DFT results

wurtzite BeSe by PBE => harmonic average of the effective mass of holes over crystal directions 0.429 m_0
trigonal MoRu [P-3m1, No. 164] by PBEsol => V/N 14.4 Å³/atom
wulfenite (MoPbO4) [I41/a, No. 88] by PBEsol => incompressibility 75 GPa [measured: bulk modulus 70.8 GPa (wulfenite, single crystal, 298 K, adiabatic)]
rhombohedral ordered Ta0.4Nb0.6 [R-3m, No. 166] by PBE+rVV10L => V/N 18.0 Å³/atom
ScPt2Ga [Fm-3m] by r²SCAN => minimum optical phonon frequency ω_min at the Γ point (imaginary modes negative) 57.54 1/cm
hexagonal Al3Ir [P63/mmc, No. 194], (0001) in-plane biaxial strain of -4.5% by r²SCAN => ε⊥ (normal to the (0001) plane) 1.492 %
fcc Ir [Fm-3m], +1.8% shear strain between [001] and [110] by SevenNet-l3i5 (machine-learned potential) => strain energy per atom 2.383 meV per atom, τ 2.923 GPa
gamma-AlTi [P4/mmm, No. 123] by PBEsol => density ρ 3.942 g/cm^3, mean NN distance 2.794 Å, Al–neighbour distance averaged over the 12 closest atoms 2.815 Å, Ti–neighbour distance averaged over the 12 closest atoms 2.815 Å [measured: AlTi (γ, P4/mmm): density 3.7 g/cm³]
NaMoO2 [R-3m] by PBEsol (remark: without LO-TO splitting) => highest optical phonon frequency at Γ 635 1/cm
tetragonal ordered Mg0.5Zn0.5Se [P-4m2, No. 115] by PBEsol => polycrystalline transverse sound velocity 2.155 km s⁻¹, elastic Debye temperature θD 249.0 K
cubic ordered Mo3Si0.5Ge0.5 [Pm-3, No. 200] by LDA => incompressibility 272 GPa
half-Heusler NiLuSb by HSE03 => theoretical energy band gap 0.25 eV
L10 TiGa [P4/mmm] by r²SCAN => electron-phonon resistivity at 300 K 15.1 μΩ cm
zincblende CdTe, external pressure of 1 GPa by r²SCAN => harmonic average of the effective mass of holes over crystal directions 0.211 m_0 [measured: CdTe (F-43m) at ambient pressure: hole mass 0.72 m_e]
niningerite (MgS) by PET-OMAD-S (machine-learned potential) => incompressibility 71 GPa [measured: bulk modulus 78.9 GPa]
orthorhombic GaSc2N3 [Immm, No. 71], constrained to the Sc2InN3 lattice by PBE => theoretical energy band gap 0.87 eV
HgZnTe2 [P3m1] by PET-OMAD-S (machine-learned potential) (remark: without LO-TO splitting) => highest optical phonon frequency at Γ 171 1/cm
zinc-blende ZnS [F-43m], -1% uniaxial strain along [110] by PBEsol => harmonic average of the effective mass of holes over crystal directions 0.355 m_0, Hill shear modulus 34.48 GPa, VRH Young's modulus 90.60 GPa, strain energy per atom 0.726 meV per atom, isotropic Poisson ratio (VRH) 0.314 [measured: ZnS (F-43m): Young's modulus 74 GPa (polycrystal, CVD, treated at high temperature and pressure); unstrained ZnS (cubic, F-43m): shear modulus 31.5 GPa; unstrained ZnS (sphalerite, F-43m): Poisson's ratio 0.29 (CVD material); unstrained ZnS (zincblende, F-43m): hole mass 0.59 m_e (300 K)]
rutile-type RuO2 by r²SCAN => electronic density of states near the Fermi level (within about 0.2 eV) 0.485 states/eV per atom, free-carrier plasma energy averaged over all directions 3.453 eV, ωp (basal plane) 3.513 eV, Drude plasma frequency for light polarized along c 3.329 eV, ⟨ρλ⟩ (orientational average) 13.83 10⁻¹⁶ Ω m², ρ0λ within the basal plane 13.41 10⁻¹⁶ Ω m² [measured: plasma energy 5.22 eV (Drude term of Drude-Lorentz fit, bulk), plasma energy 3.16 eV (in the basal plane, for light polarised along a, at 10 K and at room temperature, from optical reflectivity, on a single crystal)]
cubic PbLa3Te4 [Pm-3m, No. 221] by PBEsol => polycrystalline transverse sound velocity 1.757 km s⁻¹, elastic Debye temperature θD 182.5 K
rock-salt PbSe [Fm-3m], +2.25% biaxial strain in the (001) plane, other dimensions held by WC => strain energy per atom 12.06 meV per atom, average in-plane stress (tensile positive) 2.943 GPa
rocksalt CaO, (001) in-plane biaxial strain of +2.4% by PBEsol => V/N 14.1 Å³/atom [measured: unstrained CaO (Fm-3m): volume 13.95 Å³/atom (298 K, diffraction)]
cubic BAs [F-43m], +2% biaxial strain in the (001) plane by PBEsol => density ρ 5.063 g/cm^3, mean NN distance 2.091 Å, minimum distance from B to its nearest neighbors 2.091 Å, d_max from B to its first coordination shell 2.091 Å, ε⊥ (normal to the (001) plane) -1.058 % [measured: unstrained BAs (zincblende, F-43m): density 5.22 g/cm³ (300 K)]
rhombohedral AlLaO3, external pressure of 12 GPa by PBEsol (remark: doubtful: the differences between the cells may be largely numerical noise or rounding) => C11 291.2 GPa, C12 300.6 GPa, C44 96.65 GPa [measured: AlLaO3 (R-3c) at ambient pressure: C11 337 GPa (Brillouin scattering and ultrasound), C12 151 GPa (Brillouin scattering and ultrasound), C44 121 GPa (Brillouin scattering and ultrasound)]
wurtzite InN [P63mc], +1.5% biaxial strain in the (0001) plane by r²SCANh => theoretical energy band gap 0.61 eV [measured: unstrained InN (P63mc): band gap 0.7 eV (approximate)]
tetragonal Zn2MgSe3 [I-4m2, No. 119] by PBEsol => V/N 23.6 Å³/atom
LiI [Fm-3m] by PBE (remark: doubtful: the result may owe much to the strain of another method's geometry) => electron band mass 0.57 m_0
cubic InTa3C [Pm-3m, No. 221] by rev-vdW-DF2 => incompressibility 203 GPa
cubic AlN [F-43m, No. 216] by PBEsol => density ρ 3.248 g/cm^3, mean NN distance 1.895 Å, unit cell dimension a 4.376 Å, Al-site bond length averaged over the 4 nearest neighbours 1.895 Å [measured: a = 4.37 Å (zincblende); AlN (hexagonal, P63mc): density 3.25 g/cm³ (293 K)]
cubic Ir2Sr [Fd-3m, No. 227] by PBEsol => incompressibility 167 GPa [measured: bulk modulus 148.7 GPa (cubic Laves phase C15 (MgCu2 type))]
Mg2SiO4 [Fd-3m], +1.6% uniaxial strain along [001] by LAK (remark: doubtful) => harmonic average of the effective mass of holes over crystal directions 6.969 m_0
half-Heusler TiPtGe [F-43m] by HSE03 => theoretical lowest direct band-gap energy E_dir 2.395 eV